Calculated properties

When ordered Ta₀.₂₅Nb₀.₇₅S₂ in C2/m (at 5 GPa) is calculated with PBEsol, the lattice constant a is 12.30 Å, the lattice constant b is 6.465 Å, the lattice constant c is 5.353 Å, the density is 5.586 g/cm³, the mean distance to the nearest neighbour is 2.405 Å and the mean distance from the S site to its 3 nearest neighbours is 2.415 Å.
We ran PBE+D3(BJ) on Pt₂HfSe₆ in P-3m1 (-1% uniaxial strain along [1-100]) and found that its lattice constant a is 3.711 Å, its lattice constant c is 16.09 Å, its density is 8.967 g/cm³, its mean distance to the nearest neighbour is 2.561 Å, its shortest distance from Hf to its first shell of neighbours is 2.667 Å and its longest distance from Hf to its first shell of neighbours is 2.675 Å.
When Ti₃Mg₂O₈ in P6₃mc (+1.5% uniaxial strain along [0001]) is calculated with PBEsol, the lattice constant a is 5.887 Å, the lattice constant c is 9.495 Å, the density is 3.731 g/cm³, the mean distance to the nearest neighbour is 1.949 Å, the shortest distance from Mg to its first shell of neighbours is 1.960 Å and the longest distance from Mg to its first shell of neighbours is 2.120 Å.
Measurements on NbS (P-6m2) find a = 3.32, c = 3.23 Å (WC type, S-poor, in equilibrium with Nb, X-ray powder diffraction). We ran r2SCAN on NbS in P-6m2 and found that its lattice constant a is 3.298 Å, its lattice constant c is 3.312 Å, its density is 6.650 g/cm³ and its mean distance to the nearest neighbour is 2.524 Å.
In experiments on FeBaO3 (cubic perovskite, Pm-3m), a = 3.97 Å (powder). In experiments on FeBaO3 (perovskite type), the density is 6.303 g/cm³ (X-ray cell volume). We ran PBEsol on FeBaO₃ in Pm-3m (no spin) and found that its lattice constant a is 3.836 Å, its density is 7.095 g/cm³ and its mean distance to the nearest neighbour is 2.077 Å.
We ran PBEsol on Al₃Co₆TaTi₂ in Pmm2 and found that its lattice constant a is 3.353 Å, its lattice constant b is 3.900 Å, its lattice constant c is 11.37 Å, its density is 7.945 g/cm³, its mean distance to the nearest neighbour is 2.470 Å and its shortest distance from Ta to its first shell of neighbours is 2.528 Å.
Experiment gives BaTiO3 (tetragonal, P4mm) a density of 6000 kg/m³. We ran PBEsol on BTO in Pm and found that its lattice constant a is 4.009 Å, its lattice constant b is 3.964 Å, its lattice constant c is 4.022 Å, its density is 6.059 g/cm³, its mean distance to the nearest neighbour is 2.077 Å and its β of the conventional cell is 90.17 °.
When CdInTeSe in P4/mmm (+4.5% uniaxial strain along [110]) is calculated with PBEsol, the lattice constant a is 4.260 Å, the lattice constant c is 5.783 Å, the density is 6.872 g/cm³, the mean distance to the nearest neighbour is 2.891 Å, the shortest distance from In to its first shell of neighbours is 2.891 Å and the longest distance from In to its first shell of neighbours is 3.091 Å.
When a sheet of GeBiSbTe4 is calculated with PBE, the lattice constant a is 4.306 Å, the mean distance to the nearest neighbour is 3.010 Å, the height between the outermost atoms is 11.25 Å, the shortest distance from Sb to its first shell of neighbours is 3.026 Å and the longest distance from Sb to its first shell of neighbours is 3.195 Å.
We ran r2SCAN on NiPdGe₂ in Pmn2₁ and found that its lattice constant a is 3.523 Å, its lattice constant b is 5.553 Å, its lattice constant c is 6.056 Å, its density is 8.700 g/cm³, its mean distance to the nearest neighbour is 2.413 Å and its shortest distance from Pd to its first shell of neighbours is 2.402 Å.
As measured, PbFCl (tetragonal, P4/nmm) has a density of 7.05 g/cm³ (298 K). When PbFCl in P63/mmc is calculated with PBE, the lattice constant a is 4.257 Å, the lattice constant c is 8.388 Å, the density is 6.601 g/cm³, the mean distance to the nearest neighbour is 2.716 Å, the shortest distance from Pb to its first shell of neighbours is 2.458 Å and the longest distance from Pb to its first shell of neighbours is 2.458 Å.
We ran PBE+D3(BJ) on ReMoSSe₃ in P3m1 (at 4 GPa) and found that its lattice constant a is 3.186 Å, its lattice constant c is 12.10 Å, its density is 8.599 g/cm³, its mean distance to the nearest neighbour is 2.467 Å, its shortest distance from Re to its first shell of neighbours is 2.362 Å and its longest distance from Re to its first shell of neighbours is 2.558 Å.
We ran PBEsol on GeSc2Se2Te2 in I-4m2 and found that its lattice constant a is 5.598 Å, its lattice constant c is 11.43 Å, its density is 5.336 g/cm³, its mean distance to the nearest neighbour is 2.771 Å, its shortest distance from Sc to its first shell of neighbours is 2.732 Å and its longest distance from Sc to its first shell of neighbours is 2.821 Å.
We ran PBE on Sc₂PBr₂Cl in Pmmm (+1% biaxial strain in the (010) plane) and found that its lattice constant a is 5.232 Å, its lattice constant b is 5.350 Å, its lattice constant c is 5.429 Å, its density is 3.454 g/cm³, its mean distance to the nearest neighbour is 2.636 Å and its shortest distance from Cl to its first shell of neighbours is 2.616 Å.
We ran PBE on CuGdLaO₄ in I4mm (+1.5% biaxial strain in the (001) plane) and found that its lattice constant a is 4.023 Å, its lattice constant c is 12.22 Å, its density is 7.113 g/cm³, its mean distance to the nearest neighbour is 2.195 Å, its shortest distance from Cu to its first shell of neighbours is 2.012 Å and its longest distance from Cu to its first shell of neighbours is 2.012 Å.
When Si2CN4 (Aea2) is measured, a = 5.44, b = 13.58, c = 4.81 Å (powder, diffraction, on the paper's own axes). When Si₂CN₄ in Aea2 (+2.4% biaxial strain in the (001) plane) is calculated with PBEsol, the lattice constant a is 5.635 Å, the lattice constant b is 14.31 Å, the lattice constant c is 4.799 Å, the density is 2.131 g/cm³, the mean distance to the nearest neighbour is 1.512 Å and the shortest distance from Si to its first shell of neighbours is 1.724 Å.
We ran PBEsol on TaTi3Si3Ge in Pmm2 and found that its lattice constant a is 3.576 Å, its lattice constant b is 4.421 Å, its lattice constant c is 7.512 Å, its density is 6.732 g/cm³, its mean distance to the nearest neighbour is 2.575 Å and its shortest distance from Si to its first shell of neighbours is 2.551 Å.
When Co₆WNb in P-6m2 (no spin) is calculated with PBE, the lattice constant a is 5.128 Å, the lattice constant c is 4.112 Å, the density is 11.18 g/cm³ and the mean distance to the nearest neighbour is 2.484 Å.
When AlAgSSe in Cc is calculated with PBE, the lattice constant a is 8.317 Å, the lattice constant b is 8.329 Å, the lattice constant c is 6.752 Å, the density is 4.371 g/cm³, the mean distance to the nearest neighbour is 2.385 Å and the β of the conventional cell is 127.0 °.
When BiAlSr₂O₆ in Fm-3m (at 9 GPa) is calculated with r2SCAN, the lattice constant a is 7.819 Å, the density is 7.048 g/cm³, the mean distance to the nearest neighbour is 2.066 Å, the shortest distance from Al to its first shell of neighbours is 1.870 Å, the longest distance from Al to its first shell of neighbours is 1.870 Å and the change in volume is -5.016 %.
When Ni₂Fe₂Mn in I4mm (+1% uniaxial strain along [001]) is calculated with PBE, the lattice constant a is 2.469 Å, the lattice constant c is 17.78 Å, the density is 8.698 g/cm³, the mean distance to the nearest neighbour is 2.437 Å, the shortest distance from Fe to its first shell of neighbours is 2.388 Å and the longest distance from Fe to its first shell of neighbours is 2.533 Å.
We ran PBE on ZnBaOSe in Pm and found that its lattice constant a is 7.223 Å, its lattice constant b is 3.843 Å, its lattice constant c is 13.37 Å, its density is 5.335 g/cm³, its mean distance to the nearest neighbour is 2.270 Å and its β of the conventional cell is 92.91 °.
Experiment gives AlV3 (Pm-3n) a = 4.829 Å (A15). We ran PBEsol on A15 AlV₃ and found that its lattice constant a is 4.764 Å, its density is 5.522 g/cm³ and its mean distance to the nearest neighbour is 2.452 Å.
Experimentally, MnS (NaCl type, Fm-3m) has a density of 3.95 g/cm³. When manganese(II) sulfide in R-3m is calculated with PBEsol, the lattice constant a is 3.572 Å, the lattice constant c is 8.651 Å, the density is 4.533 g/cm³ and the mean distance to the nearest neighbour is 2.517 Å.
When AlGaO₃ in Cm (+0.75% biaxial strain in the (001) plane) is calculated with PBEsol, the lattice constant a is 12.13 Å, the lattice constant b is 3.006 Å, the lattice constant c is 5.716 Å, the density is 4.754 g/cm³, the mean distance to the nearest neighbour is 1.831 Å and the shortest distance from Al to its first shell of neighbours is 1.780 Å.
When Pb₃NiEr₅ in P6₃/mcm is calculated with PBE, the lattice constant a is 9.105 Å and the lattice constant c is 6.615 Å.
Experiment gives Cu2ZnGeSe4 (stannite, I-42m) at ambient pressure a = 5.622, c = 11.06 Å (300 K). Experiment gives Cu2ZnGeSe4 (tetragonal stannite, I-42m) at ambient pressure a density of 5.54 g/cm³ (calculated from X-ray cell). We ran r2SCAN on stannite-type CZGSe (at 4 GPa) and found that its lattice constant a is 5.483 Å, its lattice constant c is 11.01 Å, its density is 5.832 g/cm³ and its mean distance to the nearest neighbour is 2.364 Å.
We ran PBE on Mn₂₀Mg₃P₆ in Fm-3m and found that its lattice constant a is 11.24 Å.
When Cr₂Cs₆O₅ in Cm (+0.5% uniaxial strain along [100]) is calculated with PBE, the lattice constant a is 7.743 Å, the lattice constant b is 12.27 Å, the lattice constant c is 7.571 Å, the density is 4.612 g/cm³, the mean distance to the nearest neighbour is 2.394 Å and the shortest distance from Cr to its first shell of neighbours is 1.786 Å.
When VTaZrSi₆ in P2 (+1.5% uniaxial strain along [010]) is calculated with r2SCAN, the lattice constant a is 4.741 Å, the lattice constant b is 6.678 Å, the lattice constant c is 4.783 Å, the density is 6.183 g/cm³, the mean distance to the nearest neighbour is 2.565 Å and the shortest distance from V to its first shell of neighbours is 2.543 Å.
When AuGd₂GeSi₂ in Fmmm is calculated with PBE+U, the lattice constant a is 8.323 Å, the lattice constant b is 8.333 Å and the lattice constant c is 14.47 Å.
When MoW₂O₉ in Cmmm (at 10 GPa) is calculated with PBE, the lattice constant a is 7.315 Å, the lattice constant b is 12.63 Å, the lattice constant c is 3.774 Å, the density is 5.784 g/cm³, the mean distance to the nearest neighbour is 1.887 Å and the shortest distance from W to its first shell of neighbours is 1.887 Å.